Calculated properties

In the lab, ZnSnP2 (I-42d) shows a static permittivity of 10 (chalcopyrite, 300 K). When chalcopyrite ZnSnP2 [I-42d] is calculated with DFT (PBE), the static ε_r is 15. Experimentally, Ga2O3 (C2/m) has a shear modulus of 88 GPa (β, Voigt average from measured single-crystal stiffnesses), a Young's modulus of 261 GPa (β, single crystal, nanomechanical resonators) and a Poisson's ratio of 0.295 (β, 298 K, Voigt average of measured single-crystal stiffnesses). When monoclinic gallium oxide is calculated with BEEF-vdW, the effective isotropic shear modulus μ is 67.7 GPa, the isotropic modulus of elasticity E is 177 GPa, the polycrystalline Poisson's ratio ν is 0.303, the C11 is 206 GPa, the C12 is 108 GPa and the C13 is 106 GPa. When K₂AgVS₄ [Fddd, #70] (on the r2SCAN+rVV10 structure) is calculated with QSGW, the calculated lowest direct bandgap is 2.98 eV. When EuAuSb (P63/mmc) is measured, the volume is 26.70 Å³/atom (diffraction). When EuAuSb [P6₃/mmc, #194] is calculated with DFT-LDA, the mean atomic volume is 24 Å³ per atom. As measured, CeIr2 (Fd-3m) has a = 7.581 Å (single crystal, single-crystal X-ray diffraction). We ran MS2 on CeIr₂ [Fd3̄m, #227] and found that its lattice parameter a is 7.514 Å. As measured, Tl3VS4 (I-43m) has a band gap of 1.8 eV. When Tl₃VS₄ (thallium vanadium sulfide) [I4̄3m, #217] is calculated with DFT (PBE), the calculated band gap E_g is 2.0 eV. In the lab, ZrI3 (P63/mcm) shows a volume of 37.78 Å³/atom (diffraction). We ran BEEF-vdW on ZrI₃ (zirconium triiodide) [Pmmn, #59] and found that its mean atomic volume is 44 Å³ per atom. Experiment gives IrAs3 (Im-3) a = 8.467 Å. When IrAs₃ (iridium triarsenide) [Im3̄, #204] is calculated with revTPSS, the lattice parameter a is 8.490 Å. We ran LAK on monoclinic copper germanium sulfide and found that its C33 is 140 GPa, its C44 is 33.3 GPa and its C66 is 42.5 GPa. When FeGe (P213) is measured, the Debye temperature is 390 K (cubic B20, single crystal, calorimetric, low-temperature specific heat). We ran r2SCAN+D3 on B20 FeGe [P213] and found that its P-wave velocity is 5.35 km/s, its shear wave velocity is 3.15 km/s and its Debye temperature (Θ_D) is 446 K. We ran r2SCAN0 on Ba₃Sr₂Ti₅O₁₅ [C2/m, #12] and found that its lattice parameter a is 16.675 Å, its lattice constant b is 5.563 Å, its lattice constant c is 6.814 Å and its β is 105.80 deg. We ran HSE06+D3 on α-lithium iodate and found that its calculated lowest direct bandgap is 5.27 eV. As measured, NiCr2O4 (I41/amd) has a bulk modulus of 183 GPa (powder, 300 K, synchrotron XRD in helium-loaded diamond-anvil cell). We ran DFT-LDA on cubic nickel chromite and found that its bulk elastic modulus is 218 GPa. When Mn₂Al₃Si₃O₁₁(OH)₃ [P2₁/m, #11] is calculated with HSEsol, the calculated band gap E_g is 5.1 eV. When LiSrAl₃N₄ (strontium lithium nitridoaluminate) [P1̄, #2] is calculated with PBE0, the calculated lowest direct bandgap is 5.13 eV. We ran BLYP on inverse spinel magnesium ferrite [Imma, #74] and found that its lattice parameter a is 5.978 Å, its lattice constant b is 6.046 Å and its lattice constant c is 8.407 Å. Experiment gives LiBa4Ga5Se12 (P-421c) a = 13.591, c = 6.515 Å (93 K, diffraction). When LiBa4Ga5Se12 [P-421c] is calculated with RPBE, the lattice parameter a is 14.104 Å and the lattice constant c is 6.676 Å. When KAsSe₂ [Cc, #9] is calculated with rev-vdW-DF2, the heat of formation is -0.6 eV atom⁻¹. Experiment gives AgBiP2S6 (P-1) a band gap of 1.7 eV (powder, 295 K, diffuse reflectance). When AgBiP₂S₆ [P1̄, #2] (on the r2SCAN+rVV10 structure) is calculated with DD-r2SCANH with spin-orbit coupling, the calculated lowest direct bandgap is 1.96 eV. When CuS (P63/mmc) is measured, the volume is 17.04 Å³/atom (diffraction). When covellite copper(II) sulfide [P6₃/mmc, #194] is calculated with r2SCAN0, the mean atomic volume is 17 Å³ per atom. When 2-MnP4 [P-1] is calculated with MS2, the spin moment per Mn atom is 0.00 Bohr magnetons. As measured, MnMoO4 (C2/m) has a formation enthalpy of -284.8 kcal/mol (298 K, solution calorimetry). We ran optB88-vdW on alpha-MnMoO4 [C2/m] and found that its heat of formation is -2.0 eV atom⁻¹. We ran HISS on Li2MoO3(TeO3) [P21/c] (on the r2SCAN structure) and found that its calculated band gap E_g is 4.8 eV. As measured, CrPt3 (Pm-3m) has a = 3.874 Å (quoted Cr-Cr distance along the cube edge). We ran rev-vdW-DF2 on L12 CrPt₃ [Pm3̄m, #221] and found that its lattice parameter a is 3.893 Å. We ran r2SCAN+U on layered LiVO₂ [R3̄m, #166] and found that its P-wave velocity is 7.56 km/s, its shear wave velocity is 4.43 km/s and its Debye temperature (Θ_D) is 694 K. As measured, GaP (F-43m) has a = 5.45 Å (zincblende, 300 K). When cubic gallium phosphide is calculated with r2SCAN-L, the lattice parameter a is 5.458 Å. Experimentally, NaBr (Fm-3m) has a highest zone-centre phonon of 135 cm⁻¹ (film, far-infrared transmission). When B1 sodium bromide is calculated with revPBE (remark: without LO-TO splitting), the top zone-centre optical mode is 105 1/cm. Experimentally, GdPt2 (Fd-3m) has a net moment of 2.33 μB/atom (roughly, by magnetic measurements). We ran vdW-DF2 on GdPt2 [Fd-3m] (remark: in its own antiferromagnetic order) and found that its total magnetic moment per atom is 0.0 μB/atom. In experiments on GdRh (Pm-3m), the volume is 20.27 Å³/atom (diffraction). When GdRh [Pm3̄m, #221] is calculated with B3LYP, the mean atomic volume is 21 Å³ per atom. In the lab, BaB6 (Pm-3m) shows a volume of 11.11 Å³/atom (diffraction). When BaB₆ (barium hexaboride) [Pm3̄m, #221] is calculated with LAK, the mean atomic volume is 11 Å³ per atom. In experiments on Na3PS4 (P-421c), the volume is 21.44 Å³/atom (300 K, diffraction). When tetragonal sodium thiophosphate is calculated with vdW-DF-cx, the mean atomic volume is 21 Å³ per atom. When vacancy-ordered double perovskite rubidium hexabromostannate [Fm3̄m, #225] is calculated with DFT (PBEsol), the heat of formation is -1.2 eV atom⁻¹.